Computed values

the study of adsorption in HSE06+D4 (starting from r2SCAN's structures) gives the (110) surface of ScHfRu2 in Fm-3m a H* adsorption energy ΔE_ads (hybrid DFT, HSE06+D4) of -1.36 eV.
r2SCAN gives Ti6C3N2H in C2/m a heat of formation of -1.29 eV per atom.
r2SCAN predicts that ScNbN2 in P63/mmc has a mass per unit volume of 6.38 g/cm^3, a decomposition energy (negative if stable) of -107 meV atom⁻¹ and an E_coh of 6.88 eV per atom.
In experiments on V2O5 (Pmmn), the density is 3.357 g/cm³ and the cohesive energy is 5.6292 eV per atom (0 K). r2SCAN gives α-V2O5 in Pmmn a mass per unit volume of 3.39 g/cm^3, a decomposition energy (negative if stable) of 12 meV atom⁻¹ and an E_coh of 5.83 eV per atom.
r2SCAN, against HSE06's band edges gives interstitial Be in La3GaO6 in Cmc21 a donor ionization energy of 1.68 eV and a min(ET − EV, EC − ET) for the deepest defect level of 1.68 eV.
r2SCAN gives K3BiAs6Se12 in P-3 an atomic volume of 30.1 Å3/atom.
r2SCAN gives Ag8Ta(BC4N4)7(CN)4 in R3 a compression modulus of 13 GPa.
r2SCAN gives the V_O⁰ defect in Cd3UO6 in P2_1/c (O-rich) an energy of formation of 3.59 eV.
r2SCAN+rVV10 gives Ag2CdGeSe2S2 in C2 a mass per unit volume of 5.36 g/cm^3, a decomposition energy (negative if stable) of 19 meV atom⁻¹ and an E_coh of 3.29 eV per atom.
r2SCAN gives the (0001) surface of Lu2CoGa3 in P-3m1 a surface energy per unit area of 1.49 J m⁻².
r2SCAN gives the BaMg9Ag2 (112) surface in I4_1/amd a surface energy per unit area of 0.83 J m⁻².
HSE06 predicts that BaMnO4 in Pnma has a calculated smallest direct gap of 1.85 eV.
the study of adsorption in HSE06 (starting from r2SCAN's structures) gives the cubic BaSnO3 (211) surface in Pm-3m an E_ads(H) from HSE06 of -0.67 eV.
r2SCAN gives Ba3Ir2Ga in P4/mmm a heat of formation of -0.13 eV per atom.
r2SCAN predicts that the Zr2NiAs2 (10-12) surface in P6_3/mmc (spin-paired calculation) has a surface energy per unit area of 1.47 J m⁻².
HSE06 predicts that Sr2CdWO6 in P21/c has a calculated smallest direct gap of 4.84 eV, a mass per unit volume of 6.91 g/cm^3 and a decomposition energy (negative if stable) of -18 meV atom⁻¹.
r2SCAN gives Sr7Au5 in C2/m a heat of formation of -0.68 eV per atom.
r2SCAN predicts that the V_Ti⁰ defect in TiGeO4 in Cmmm (Ti-rich) has an energy of formation of 14.73 eV.
r2SCAN predicts that YCu4Al8 in I4/mmm has a heat of formation of -0.34 eV per atom.
r2SCAN predicts that LiMn2Al8 in Pbam has a modulus of elasticity in shear of 44 GPa and a modulus of elasticity of 112 GPa.
r2SCAN+rVV10, against HSE06's band edges gives interstitial Cl in realgar (As4S4) in P21/c a donor ionization energy of 1.29 eV, a defect acceptor level above the valence band edge of 0.96 eV and a min(ET − EV, EC − ET) for the deepest defect level of 0.96 eV.
r2SCAN gives the RePt8 (100) surface in I4/mmm a surface energy per unit area of 1.97 J m⁻².
r2SCAN predicts that the BaTi2O5 (110) surface in C2 has a surface energy per unit area of 0.87 J m⁻².
the study of a defect (r2SCAN, against HSE06's band edges) predicts that the Sn_Sc defect in Ba5Sc6O14 in Cmc2_1 has an E_f(defect) at EF = (EV + EC)/2 for the most favorable chemical potentials of 0.16 eV.
r2SCAN+rVV10 gives SrCu4Zn8 in I4/mmm a compression modulus of 96 GPa.
band alignment in G0W0 (on r2SCAN's bands) gives the Ba2Ho(BO3)2Cl (001) surface in P2_1/m (remark: 4f levels left out) an IP (G0W0) of 6.29 eV, an electron affinity χ at the G_0W_0 level of -0.55 eV, an Ev(CdTe) − Ev (G0W0, lowest-energy facet) of 0.00 eV, a G0W0 limiting barrier height from CdTe of 0.00 eV and an electron injection barrier from CdTe at the most stable face (G0W0) of 5.04 eV.
r2SCAN gives Y3BiS6 in P2_1 a mass per unit volume of 4.61 g/cm^3, a decomposition energy (negative if stable) of 24 meV atom⁻¹ and an E_coh of 5.13 eV per atom.
r2SCAN predicts that the (011) surface of Sr3(BO3)2 in Pnnm has a surface energy per unit area of 0.68 J m⁻².
r2SCAN+rVV10 gives kesterite Na2ZnSnS4 a magnetic moment of 0.00 μB/atom.
the study of a defect (r2SCAN, against HSE06's band edges) predicts that the Ca_Bi defect in Bi2O2(SO4) in C2/c has an E_f(defect) at EF = (EV + EC)/2 for the most favorable chemical potentials of 0.19 eV.
Experiment gives KCl (Fm-3m) a band gap of 8.7 eV. G0W0 from r2SCAN predicts that rock-salt KCl in Fm-3m has a calculated G₀W₀ quasiparticle band gap of 8.60 eV.
r2SCAN gives VFeCoGa in F-43m a mass per unit volume of 8.24 g/cm^3, a decomposition energy (negative if stable) of 22 meV atom⁻¹, an E_coh of 4.46 eV per atom and a N(EF) of 0.35 per eV per atom.